{"formula": "TiP", "sg": "P63/mmc", "xc": "PBEsol", "resistivity from phonons at 300 K (in the basal plane) [μΩ cm]": 36.45, "resistivity from phonons at 300 K (along c) [μΩ cm]": 20.98, "electrons' mean free path at 300 K [nm]": 4.167}
{"formula": "Ti2HfCN2", "sg": "I4/mmm", "xc": "r²SCAN", "remark": "without LO-TO splitting", "highest zone-center phonon frequency [cm⁻¹]": 635}
{"formula": "ordered In0.5Al0.5P", "sg": "P-4m2", "case": "+0.8% uniaxial strain along [110]", "xc": "PBEsol", "lattice constant a [Å]": 4.019, "lattice constant c [Å]": 5.649, "density [g/cm³]": 3.709, "mean distance to the nearest neighbour [Å]": 2.422, "shortest distance from P to its first shell of neighbours [Å]": 2.386, "longest distance from P to its first shell of neighbours [Å]": 2.530}
{"formula": "ε-titanium(II) hydride", "sg": "I4/mmm", "case": "+2.25% shear strain between [001] and [110]", "xc": "r²SCAN", "remark": "without LO-TO splitting", "highest zone-center phonon frequency [cm⁻¹]": 1411}
{"formula": "layered LiRhO2", "case": "-3% biaxial strain in the (0001) plane", "xc": "PBEsol", "volume [Å³ per atom]": 9.0}
{"formula": "zincblende zinc monoxide", "xc": "PBEsol", "mean lattice thermal conductivity at 300 K [W/(m K)]": 51.13, "mean lattice thermal conductivity at 300 K with a single isotope of each element [W/(m K)]": 57.42, "experiment": "ZnO (hexagonal, P63mc): thermal conductivity = 54 W/(m K) (300 K, mean over crystal axes)"}
{"formula": "InAl2BN4", "sg": "P-42m", "case": "+1% uniaxial strain along [001]", "xc": "PBEsol", "lattice constant a [Å]": 4.359, "lattice constant c [Å]": 4.313, "density [g/cm³]": 4.774, "mean distance to the nearest neighbour [Å]": 1.772, "shortest distance from B to its first shell of neighbours [Å]": 1.652, "longest distance from B to its first shell of neighbours [Å]": 1.652}
{"formula": "PtRuAgAl", "sg": "F-43m", "xc": "PET-OMat-S (machine-learned potential)", "bulk modulus [GPa]": 176}
{"formula": "NaNCO", "sg": "R3m", "xc": "r²SCAN", "volume [Å³ per atom]": 13.8, "experiment": "volume = 13.93 Å³/atom (diffraction)"}
{"formula": "wurtzite aluminium nitride", "case": "+1% biaxial strain in the (0001) plane", "xc": "LAK", "volume [Å³ per atom]": 10.6, "experiment": "unstrained AlN (P63mc): volume = 10.43 Å³/atom (diffraction)"}
{"formula": "AuIn2", "sg": "Fm-3m", "case": "+1.6% biaxial strain in the (001) plane, other dimensions held", "xc": "PBEsol", "resistivity at 300 K [μΩ cm]": 8.2, "experiment": "unstrained AuIn2 (Fm-3m): resistivity = 6.3 μΩ cm (273 K)"}
{"formula": "perovskite potassium trifluoromagnesate", "case": "at 3 GPa", "xc": "PBE", "remark": "doubtful", "hole mass (harmonic mean over directions) [m_e]": 2.580}